AM05 predicts that Zr2CaBaO6 in No. 123 has a conduction-band effective mass of 0.50 m_0.
PBE gives orthorhombic NiTiSi in No. 62 (+3% uniaxial strain along [010]) a V/N of 13.4 Å³/atom. Measurements on unstrained NiTiSi (Pnma) find a volume of 13.19 Å³/atom (diffraction).